DFT results

We ran HSE06+D3(BJ) on BiSnPd (space group R$\bar{3}$m) and found that its average volume per atom is 23.1 Å³ per atom. We ran mBEEF on Ta$_3$Si$_5$C$_8$ (space group P3m1) and found that its average volume per atom is 11.6 Å³ per atom. When InSc$_2$Y$_2$N$_5$ (space group C2) is calculated with AM05, the average volume per atom is 12.8 Å³ per atom. We ran MACE-MPA-0+D3(BJ) (machine-learned potential) on CdGePSb (space group C2) and found that its average volume per atom is 26.3 Å³ per atom. We ran HSE06 hybrid DFT on ZnAuPtPd$_2$ (space group Cmcm) and found that its average volume per atom is 15.1 Å³ per atom. We ran r2SCAN meta-GGA on Bi$_2$O$_2$Te (bismuth oxytelluride) (space group I4/mmm) and found that its average volume per atom is 20.4 Å³ per atom. We ran optB88-vdW on anatase TiO2 (space group I41/amd) and found that its average volume per atom is 11.6 Å³ per atom. Experiment gives it a volume of 12.01 Å³/atom (diffraction). We ran r2SCAN meta-GGA on ordered Mg$_{0.5}$Zn$_{0.5}$Sc$_2$Se$_4$ (space group F$\bar{4}$3m) (+1% isotropic strain within the (001) plane) and found that its average volume per atom is 24.6 Å³ per atom. We ran GFN1-xTB (tight binding) on ordered Si$_{0.25}$Ge$_{0.75}$ (space group P3m1) (-1.5% isotropic strain within the (0001) plane) and found that its average volume per atom is 23.2 Å³ per atom. When Ni$_2$P (dinickel phosphide) (space group I4/mcm) is calculated with MACE-MPA-0 (machine-learned potential), the average volume per atom is 11.5 Å³ per atom. As measured, Ni2P (P-62m) has a volume of 11.17 Å³/atom (diffraction). We ran HSE06 hybrid DFT on Sr$_2$AlNbO$_6$ (strontium aluminum niobate) (space group Fm$\bar{3}$m) (uniaxial strain ∥ [111]: +2.4%) and found that its average volume per atom is 11.9 Å³ per atom. We ran DFT (PBEsol) on TaNb4Ru5 (space group P2/m) (at 2.5 GPa) and found that its average volume per atom is 15.3 Å³ per atom. We ran DFT (PBEsol) on Co3Au3Sn2 (space group Pm) (-2% uniaxial strain along [010]) and found that its average volume per atom is 15.6 Å³ per atom. When PbCuInS$_3$ (space group Cmcm) is calculated with DFT (PBEsol), the average volume per atom is 20.1 Å³ per atom. When Co$_3$MoSi$_4$ (space group R3) (-0.5% isotropic strain within the (0001) plane) is calculated with DFT (PBEsol), the average volume per atom is 11.6 Å³ per atom. When C8H8O2Te2 (space group P-1) is calculated with rVV10, the average volume per atom is 11.5 Å³ per atom. We ran HSE06+D3 on AgCN (space group R3m) and found that its average volume per atom is 20.1 Å³ per atom. We ran r2SCAN meta-GGA on ordered In$_{0.6}$Al$_{0.4}$Sb$_{0.6}$As$_{0.4}$ (space group Cm) and found that its average volume per atom is 29.8 Å³ per atom. When Cu3Au-type Ni$_3$Pt (uniaxial strain ∥ [110]: +1.5%) is calculated with optPBE-vdW, the average volume per atom is 12.4 Å³ per atom. When sigma-AlTa$_2$ (space group P4$_2$/mnm) (+2.4% isotropic strain within the (001) plane) is calculated with EAM (force field), the average volume per atom is 18.7 Å³ per atom. We ran PET-OMAD-S (machine-learned potential) on BiSn$_3$Rh$_6$Sr (space group P$\bar{6}$m2) and found that its average volume per atom is 18.5 Å³ per atom. We ran DFT (PBEsol) on GaPd$_2$Fe (space group P4/mmm) and found that its average volume per atom is 13.8 Å³ per atom. When MnIr4Ge6 (space group I-42m) is calculated with SevenNet-l3i5 (machine-learned potential) (remark: not the ground state), the average volume per atom is 17.9 Å³ per atom. We ran r2SCAN meta-GGA on Zn$_4$Ag$_4$ScYSr$_2$ (space group C2/m) and found that its average volume per atom is 22.8 Å³ per atom. We ran HSE06 hybrid DFT on NbFePb$_2$O$_6$ (space group Fm$\bar{3}$m) (remark: not the ground state) and found that its average volume per atom is 12.7 Å³ per atom. When ordered ScHf$_{0.5}$Zr$_{1.5}$Al$_3$ (space group Imm2) (Imm2 site ordering, fraction of unlike pairs = 67%) is calculated with PET-MAD-S 1.6 (machine-learned potential), the average volume per atom is 19.1 Å³ per atom. We ran HSE06+D3 on C$_3$S$_8$ (space group P$\bar{1}$) and found that its average volume per atom is 22.3 Å³ per atom. As measured, it has a volume of 20.98 Å³/atom (diffraction). We ran r2SCAN meta-GGA on In$_4$CuNi$_2$ (space group R$\bar{3}$m) and found that its average volume per atom is 18.8 Å³ per atom. We ran HSE12s on Au2CdSiTe4 (space group I-42m) and found that its average volume per atom is 30.7 Å³ per atom. We ran BEEF-vdW on In$_2$Mo$_2$C (space group P6$_3$/mmc) (+2% isotropic strain within the (0001) plane) and found that its average volume per atom is 17.6 Å³ per atom. When ZnGeSe (space group P3m1) is calculated with DFT (PBEsol), the average volume per atom is 19.0 Å³ per atom. We ran HSE06+D3 on C8H12S4 (space group P-1) and found that its average volume per atom is 11.4 Å³ per atom.